According to HISS, a (010)-oriented AlInSe₂ surface (Cc, monoclinic) (13.0-Å-thick slab) has a calculated smallest direct gap of 2.231 eV.

According to GGA-PBEsol, Mg2SeTe (I-42d) has a calculated smallest direct gap of 2.254 eV.

According to HISS+SOC, a (100)-oriented Hg₂CdSeTe₂ surface (Cmc2₁, orthorhombic) (20.2-Å-thick slab) has a calculated smallest direct gap of 1.090 eV.

According to HSE, Pb₅SSe₃Te (I4mm, tetragonal) has a calculated smallest direct gap of 0.860 eV.

According to r2SCAN-L, Cd₃S₂Te (P6₃mc, hexagonal) has a calculated smallest direct gap of 0.298 eV.

According to HSE12s, a (11-20)-oriented SnCsSb surface (P6₃mc, hexagonal) (4.5-Å-thick slab) has a calculated smallest direct gap of 1.264 eV.

According to r²SCAN, a (010)-oriented Hg₂Cd₂STe₃ surface (Cm, monoclinic) (9.0-Å-thick slab) has a calculated smallest direct gap of 1.283 eV.

In experiments on PtTe2 (layered 1T, P-3m1), the band gap is 0.5 eV (monolayer, scanning tunneling spectroscopy). At the HSE06+D3(BJ) level, an atomically thin sheet of PtTe₂ (P6₃mc, hexagonal) (layer count 1) shows a calculated smallest direct gap of 1.618 eV.